First-principles data

Compound; Symmetry; Case; Theory; Remark; Result; measured
CrYKO3; Imm2, #44; -; DFT-PBEsol; not the ground state; "electronic DOS in a window of about ±0.2 eV centered on the Fermi energy 0.424 states/eV per atom; spin polarisation in the vicinity of the Fermi level 74.33 %"; -
famatinite-type Cu3AsSe4; -; -; DFT-r2SCAN; -; electronic DOS in a window of about ±0.2 eV centered on the Fermi energy 0.283 states/eV per atom; -
Hf4CN3; Pm-3m, #221; at p = 7.5 GPa; DFT-r2SCAN; -; "electronic DOS in a window of about ±0.2 eV centered on the Fermi energy 0.245 states/eV per atom; G_VRH 200.6 GPa; modulus of elasticity (Hill average) 493.6 GPa; stiffness matrix element C11 661.8 GPa; stiffness matrix element C12 127.3 GPa; stiffness matrix element C44 165.3 GPa"; -
Cr2ThSi2; I4/mmm, #139; (001) biaxial strain, ε = +3%; DFT-PBEsol; -; "electronic DOS in a window of about ±0.2 eV centered on the Fermi energy 0.604 states/eV per atom; largest on-site spin moment 2.208 Bohr magnetons; E_strained − E_unstrained 15.82 meV/atom; average of the two in-plane principal stresses (tension taken as positive) 5.593 GPa"; Cr2ThSi2 (I4/mmm): ordered moment = 1.2 μB (for Cr, give or take 0.15, at 1.5 K, by neutron diffraction, on a powder)
ZnCu2Ni; P4/mmm, #123; +2% biaxial strain in (001), no Poisson relaxation; DFT-r2SCAN; -; "electronic DOS in a window of about ±0.2 eV centered on the Fermi energy 0.278 states/eV per atom; average electron speed at the Fermi level 6.559 10⁵ m/s; E_strained − E_unstrained 9.846 meV/atom; average of the two in-plane principal stresses (tension taken as positive) 6.494 GPa"; -
VNbN2; Pmm2, #25; (001) biaxial strain, ε = +1.6%; DFT-r2SCAN; -; "electronic DOS in a window of about ±0.2 eV centered on the Fermi energy 0.098 states/eV per atom; E_strained − E_unstrained 11.45 meV/atom; average of the two in-plane principal stresses (tension taken as positive) 11.47 GPa"; -
ZrW2HfSi4; Pmm2; at 4 GPa; DFT-PBE; -; electronic DOS in a window of about ±0.2 eV centered on the Fermi energy 0.363 states/eV per atom; -
zincblende Sn0.5Ge0.5; -; -; LDA+SOC; doubtful; electronic DOS in a window of about ±0.2 eV centered on the Fermi energy 0.079 states/eV per atom; -